Within r²SCAN, a Mn-for-Ti substitution in K₂TiNbO₆ [P4mm, #99] (site fraction 1/4) is found to have a lattice constant a of 3.781 Å, a lattice constant c of 10.02 Å, a mean distance from the doped site to its 6 nearest neighbours of 2.023 Å and a change in volume per atom of 13.53 %.

F substituting for O in AgCu2O4 [C2/c] (1 in 16) was studied in r²SCAN, where its lattice constant a equals 7.860 Å, its lattice constant b equals 10.03 Å, its lattice constant c equals 5.509 Å, its mean distance from the doped site to its 3 nearest neighbours equals 2.050 Å and its change in volume per atom equals 1.035 %.

Cu₈Zn₄Si₄TeSe₁₅ [P1, #1] was studied in HSE, where its lattice constant a equals 9.450 Å, its lattice constant b equals 9.464 Å and its lattice constant c equals 10.17 Å.

A Mg-for-Mo substitution (6-fold site) in Mo₃B₂ [P4/mbm, #127] (16.7% Mg doping) was studied in r²SCAN, where its lattice constant a equals 6.020 Å, its lattice constant c equals 3.164 Å, its mean distance from the doped site to its 6 nearest neighbours equals 2.428 Å and its change in volume per atom equals 0.504 %.

Zr7Te [Fm-3m] was studied in r²SCAN, where its lattice constant a equals 8.973 Å.

Within r²SCAN, a W-for-Nb substitution (6-fold site) in Nb₂V₂C₃ [R3m, #160] (site fraction 1/8) is found to have a lattice constant a of 3.045 Å, a lattice constant c of 29.00 Å, a mean distance from the doped site to its 6 nearest neighbours of 2.184 Å and a change in volume per atom of -0.616 %.

A Ta-for-Ti substitution (14-fold site) in Ti₅MoBi₂ [I4/mmm, #139] (site fraction 1/20) was studied in r²SCAN, where its lattice constant a equals 4.950 Å, its lattice constant c equals 12.01 Å, its mean distance from the doped site to its 14 nearest neighbours equals 3.088 Å and its change in volume per atom equals 0.246 %.

As measured, Y2CuO4 (I4/mmm) has a = 3.86, c = 11.72 Å (powder, X-ray diffraction). Within GGA-PBEsol, Y₂CuO₄ [I4/mmm, #139] is found to have a lattice constant a of 3.822 Å, a lattice constant c of 11.56 Å, a density of 6.003 g/cm³, a mean distance to the nearest neighbour of 2.091 Å and a mean distance from Y to its 4 nearest neighbours of 2.225 Å.

MgSc4Ag5 [P4/mmm] was studied in r²SCAN, where its lattice constant a equals 3.369 Å and its lattice constant c equals 17.27 Å.

Cu at a substitutional site in 2H-silicon (site fraction 1/72) was studied in r²SCAN, where its lattice constant a equals 3.824 Å, its lattice constant c equals 6.351 Å, its mean distance from the doped site to its 4 nearest neighbours equals 2.299 Å and its change in volume per atom equals -0.326 %.

Within r²SCAN, a Si-for-Ga substitution (4-fold site) in Ga₂Al₄N₃P₃ [Cm, #8] (site fraction 1/4) is found to have a lattice constant a of 17.98 Å, a lattice constant b of 3.530 Å, a lattice constant c of 5.664 Å, a mean distance from the doped site to its 2 nearest neighbours of 1.770 Å and a change in volume per atom of -0.544 %.

Within r²SCAN, an Au-for-Cu substitution in CaNi₃CuB [P6/mmm, #191] (site fraction 1/6) is found to have a lattice constant a of 5.070 Å, a lattice constant c of 6.830 Å, a mean distance from the doped site to its 6 nearest neighbours of 2.569 Å and a change in volume per atom of 1.518 %.

A Sn-for-P substitution in Ga₃AlP₄ [I4̄2m, #121] (site fraction 1/16) was studied in r²SCAN, where its lattice constant a equals 5.476 Å, its lattice constant c equals 11.10 Å, its mean distance from the doped site to its 4 nearest neighbours equals 2.574 Å and its change in volume per atom equals 2.274 %.

A Hf-for-Ta substitution (next to 4 Ir and 4 Mo) in Ta₄Mo₃Ir [Pmmm, #47] (12.5% Hf doping) was studied in r²SCAN, where its lattice constant a equals 3.228 Å, its lattice constant b equals 4.534 Å, its lattice constant c equals 9.088 Å, its mean distance from the doped site to its 8 nearest neighbours equals 2.783 Å and its change in volume per atom equals 0.902 %.

Within r²SCAN, La₃Rh₉B₂Ge [P3̄m1, #164] is found to have a lattice constant a of 6.142 Å and a lattice constant c of 7.643 Å.

Sn substituting for Pt in Ca2PtNiN [P4/mmm] (1 in 6) was studied in r²SCAN, where its lattice constant a equals 5.011 Å, its lattice constant c equals 3.511 Å, its mean distance from the doped site to its 8 nearest neighbours equals 3.157 Å and its change in volume per atom equals 1.941 %.